Zr2PtPdSi2 in P-6m2; PET-OMAD-S (machine-learned potential); bulk modulus 145 GPa
LiRhS2 in R-3m; SCAN (remark: doubtful: it includes the strain energy of another functional's geometry); heat of formation -0.96 eV per atom
NiAs-type MgTe in P63/mmc; BEEF-vdW; mean atomic volume 27.0 Å³/atom [expt.: MgTe (P63mc): volume = 32.42 Å³/atom (diffraction)]
Nb3WB4 in Cm; r2SCAN meta-GGA; mean atomic volume 11.1 Å³/atom
body-centered cubic Nb, (001)-plane biaxial strain: +2%, cell clamped out of plane; EAM (force field); total energy per atom referenced to zero strain 14.96 meV per atom; avg. in-plane stress (+ = tension) 6.468 GPa
Zn5S3Se2 in C2; DFT (PBEsol); heat of formation -0.76 eV per atom
CaCd2ZnTe4 in R3m; SG4 (remark: doubtful: it includes the strain energy of another functional's geometry); heat of formation -0.52 eV per atom
Pb2CdSn3S6 in C2/m; SevenNet-l3i5 (machine-learned potential) (remark: without LO-TO splitting); highest optical phonon frequency at Γ 245 cm^-1
ordered Cd0.25Hg0.75O in Pm-3m; DFT (PBEsol); mean atomic volume 13.8 Å³/atom
MoAs2 in C2/m, started as C2; DFT (PBEsol); mean atomic volume 16.6 Å³/atom [expt.: MoAs2 (C2): volume = 16.77 Å³/atom (diffraction)]
Hf3PtSe8 in P-3m1, ε_biax = -0.8% in the (0001) plane; HSEsol+SOC; calculated bandgap 0.63 eV
AgZn2AlO4 in I-42m; r2SCAN meta-GGA (remark: without LO-TO splitting); highest optical phonon frequency at Γ 733 cm^-1
InAl2GaN2Sb2 in Pm; r2SCAN meta-GGA; mean distance d_avg of the 4 nearest atoms from the N site 2.052 Å
ZnAl3 in P-6m2; r2SCAN meta-GGA; cell parameter a 2.803 Å; lattice parameter c 9.219 Å; mass density 3.873 g/cm^3; mean distance to the closest neighbouring atom 2.784 Å
RbLiCu2Br4 in I222; DFT-LDA; hole eff. mass (directional harmonic avg.) 1.438 m₀
chalcopyrite AgGaS2 in I-42d, +2.4% [110] uniaxial strain, lateral dimensions fixed; MACE-MPA-0 (machine-learned potential) (remark: without LO-TO splitting); highest optical phonon frequency at Γ 316 cm^-1 [expt.: unstrained AgGaS2 (I-42d): highest zone-centre phonon = 368.3 cm⁻¹ (E(TO) mode)]
Y2ScNiCu2Al3 in Amm2; DFT-LDA; N(E) within ~0.2 eV of EF 0.799 states/eV per atom
ordered Ba2Al0.5Ga1.5O5 in Fmm2; DFT (PBEsol) (remark: doubtful); average high-frequency dielectric constant 4.568; static refractive index n(0) averaged over directions 2.137
RbBrCl2 in R-3m; HSE06 hybrid DFT; heat of formation -1.08 eV per atom [expt.: RbBrCl2 (phase not stated): formation enthalpy = -116.2 kcal/mol (298 K)]
W2Ru3PtNi2 in Fmmm; r2SCAN meta-GGA; mean atomic volume 13.5 Å³/atom
TiAlH6 in R-3; PET-OMat-S (machine-learned potential) (remark: doubtful: it relaxed to a cell whose proportions differ from the given one's by over 8%); bulk modulus 34 GPa
Ba2AlNbO6 in Fm-3m, ε_[111] = +2%, uniaxial; DFT (PBEsol); mean atomic volume 12.6 Å³/atom
HgHfBr6 in R-3; DFT (PBEsol) (remark: without LO-TO splitting); highest optical phonon frequency at Γ 204 cm^-1
PdCd2 in I4/mcm, lattice parameters set to PdIn2 values; mBEEF; N(E) within ~0.4 eV of EF 0.294 states/eV per atom